{"compound": "VCr2AlO6", "space_group": "#146", "system": "+1% equibiaxial strain in (0001)", "method": "PBE", "remark": "not the ground state", "largest local magnetic moment (spin contribution) [μ_B]": 2.455, "strain energy per atom [meV per atom]": 2.324, "average in-plane stress (σxx + σyy)/2 (tensile > 0) [GPa]": 3.784}
{"compound": "Na5FeGe2O8", "space_group": "#5", "method": "r2SCAN", "largest local magnetic moment (spin contribution) [μ_B]": 4.030}
{"compound": "Cd3MgCo2O6", "space_group": "#157", "method": "HSE06", "remark": "not the ground state", "largest local magnetic moment (spin contribution) [μ_B]": 2.682}
{"compound": "Sr5Co5In", "space_group": "#187", "method": "PBE", "largest local magnetic moment (spin contribution) [μ_B]": 1.590}
{"compound": "gamma-dinickel orthosilicate", "method": "r2SCAN", "largest local magnetic moment (spin contribution) [μ_B]": 1.660, "measured": "Ni2SiO4 (Pnma): ordered moment 2.03 μB (for Ni, 2 K, neutron powder diffraction)"}
{"compound": "1T-vanadous chloride", "space_group": "#164", "method": "PBEsol", "remark": "not the ground state", "largest local magnetic moment (spin contribution) [μ_B]": 2.501}
{"compound": "Sr4Co3F14", "space_group": "#189", "method": "PBE+U", "largest local magnetic moment (spin contribution) [μ_B]": 2.770}
{"compound": "CsTiBr3", "space_group": "#194", "method": "r2SCAN", "remark": "doubtful: the k-mesh, or the interpolation on it, may be too coarse", "largest local magnetic moment (spin contribution) [μ_B]": 1.635}